Calculations on lithium stannate [C2/m, #12] with r2SCAN meta-GGA yield a volume of 9.9 Å³/atom. With r2SCAN meta-GGA, we obtain for MnNiBe [I4mm] a volume of 10.6 Å³/atom. Calculations on MgTi(BO3)2 [R-3] with r2SCAN meta-GGA yield a volume of 9.1 Å³/atom. With r2SCAN meta-GGA, we obtain for Ba$_2$BC$_2$N$_2$(CN) [Imm2, #44] a net magnetic moment of 0.00 μB/atom. Calculations on Y$_2$BiO$_3$Br$_3$ [C2/m, #12] with r2SCAN meta-GGA yield a net magnetic moment of 0.00 μB/atom. Calculations on tungsten tetrachloride [Cmmm, #65] with r2SCAN meta-GGA yield a formation energy of -0.97 eV/atom. As measured, WCl4 (C2/m) has a formation enthalpy of -443 kJ/mol (298 K). Calculations on paralaurionite (lead hydroxychloride) with r2SCAN+rVV10 yield a net magnetic moment of 0.00 μB/atom. Calculations on alpha-cesium lead iodide with r2SCAN+rVV10 yield a computed least direct gap of 1.58 eV. Calculations on V2H [P42] with r2SCAN meta-GGA yield a net magnetic moment of 0.00 μB/atom. With r2SCAN meta-GGA, we obtain for Gd$_2$MnFeC$_4$ [Pmm2, #25] (remark: the magnetic order is undecided) a largest atomic moment of 7.03 μB, a magnetisation of 1.16 T, a size of the spin polarisation at Fermi level of 3 % and a lead of parallel spins over the best other order of -45 meV per magnetic atom. Calculations on TmFe4Ge2 [P42/mnm] with r2SCAN meta-GGA (remark: 4f moments left out) yield a net magnetic moment of 1.40 μB/atom. Calculations on magnesium sulfide [F$\bar{4}$3m, #216] with r2SCAN meta-GGA yield a volume of 22.7 Å³/atom. Measurements on MgS (Fm-3m) find a volume of 17.61 Å³/atom (diffraction). With r2SCAN meta-GGA, we obtain for YScNiSi$_2$ [C2/m, #12] a net magnetic moment of 0.12 μB/atom. With r2SCAN+U, we obtain for calcium ferrite [I$\bar{4}$, #82] a largest atomic moment of 3.72 μB, a magnetisation of 0.00 T and a lead of parallel spins over the best other order of -284.7 meV per magnetic atom. In experiments on CaFe2O4 (Pnma), the ordered moment is 4 μB (for Fe, 4.2 K). Calculations on Ni$_{21}$Ge$_2$B$_6$ [Fm$\bar{3}$m, #225] with r2SCAN meta-GGA yield a largest atomic moment of 0.57 μB, a magnetisation of 0.06 T, a size of the spin polarisation at Fermi level of 16 % and a lead of parallel spins over the best other order of 19 meV per magnetic atom. With r2SCAN+rVV10, we obtain for BiBeO$_2$Cl [C222$_1$, #20] a formation energy of -1.91 eV/atom. With r2SCAN meta-GGA, we obtain for Co$_2$F$_7$ [P2$_1$, #4] a formation energy of -1.95 eV/atom. Calculations on CsHIF$_7$ [P$\bar{1}$, #2] with DFT (PBE) yield a net magnetic moment of 0.00 μB/atom. With r2SCAN meta-GGA, we obtain for CuNbO$_3$ [C2/m, #12] a density of 4.93 g/cm³, an energy above competing phases of 30 meV/atom and a cohesive energy of 5.91 eV/atom. Calculations on Sr2CdAs2 [Cmc21] with r2SCAN+rVV10 yield a net magnetic moment of 0.00 μB/atom. Calculations on ordered In$_{0.5}$Al$_{0.5}$S [I4/mcm, #140] with r2SCAN meta-GGA yield a density of 3.67 g/cm³, an energy above competing phases of 79 meV/atom and a cohesive energy of 3.91 eV/atom. With r2SCAN meta-GGA, we obtain for Cs$_{12}$Cu$_{11}$O$_{12}$ [C2, #5] a volume of 25.9 Å³/atom. With r2SCAN meta-GGA, we obtain for CsNbTeO$_6$ [Ima2, #46] a density of 5.39 g/cm³ and a cohesive energy of 5.02 eV/atom. With r2SCAN+D4, we obtain for TiI2F2 [Immm, #71] (NM calculation) a formation energy of -2.26 eV/atom. Calculations on Fe3PdN [Pm-3m] with r2SCAN+rVV10 yield a volume of 11.3 Å³/atom. Calculations on molybdenum disulfide [P$\bar{3}$m1, #164] with DFT (PBE) yield a volume of 20.6 Å³/atom. When MoS2 (R3m) is measured, the volume is 17.61 Å³/atom (diffraction). With r2SCAN meta-GGA, we obtain for SrFeH$_8$ [Ccce, #68] a formation energy of -0.21 eV/atom. With r2SCAN meta-GGA, we obtain for BaMnAgAs$_2$ [I$\bar{4}$m2, #119] a density of 6.27 g/cm³, a cohesive energy of 3.51 eV/atom and a states at Fermi level of 0.258 per eV per atom. With r2SCAN meta-GGA, we obtain for V$_2$O$_2$N [C2/m, #12] a volume of 10.8 Å³/atom. Calculations on RbInH2 [Pmma] with HSE06 hybrid DFT yield a computed band gap of 1.33 eV. Calculations on silver(II) fluoride [I4/mcm, #140] with HSE06 hybrid DFT yield a computed least direct gap of 2.03 eV and a density of 5.36 g/cm³. As measured, AgF2 (Pbca) has a density of 5.942 g/cm³ (293 K). As measured, AgF2 (alpha-AgF2, Pbca) has a band gap of 2.2 eV (ceramic, spectroscopic ellipsometry). Calculations on Li3(SO4)Br [P63mc] with DFT (PBE) yield a computed least direct gap of 5.68 eV.